DFT results

Experiment gives bulk SiC (cubic, F-43m) a smallest direct gap of 6.0 eV (300 K). Calculations on a (110)-oriented zinc-blende carborundum surface (H-terminated 4.6 Å slab) with HSE06@PBE yield a theoretical direct band gap of 3.856 eV.
In experiments on bulk ZrTiO4 (alloy, Pbcn), the band gap is 3.65 eV (diffuse reflectance at room temperature). With DFT (PBEsol), we obtain for a (010)-oriented zirconium titanate surface (P2_1/m) (5.4 Å thick layer) a theoretical direct band gap of 3.466 eV.
Calculations on O4 Si1 Sn1 (P-42_1m) with GLLB-SC yield a theoretical direct band gap of 3.938 eV.
With PBE+D3(BJ), we obtain for H2 Mg4 O5 (P-3m1) a theoretical direct band gap of 4.471 eV.
Experiment gives bulk CaO (NaCl structure, Fm-3m) a smallest direct gap of 6.88 eV (2 K, at X). Calculations on the (001) surface of rock-salt CaO (Fm-3m) (9.6 Å film) with PBE+D3(BJ) (remark: doubtful) yield a theoretical direct band gap of 3.635 eV.
With HSE06@PBE, we obtain for Ga1 In2 Se3 (P1) a theoretical direct band gap of 1.210 eV.
In the lab, CsI (Pm-3m) shows a band gap of 6.2 eV. Calculations on CsI (Fm-3m) with HSE06+D3(BJ) yield a theoretical direct band gap of 4.889 eV.
Calculations on Hf3 Se8 Zr1 (P-3m1) with DFT (LDA) (remark: doubtful: the gap is so narrow that the bands may be crossed or inverted) yield a theoretical direct band gap of 0.306 eV.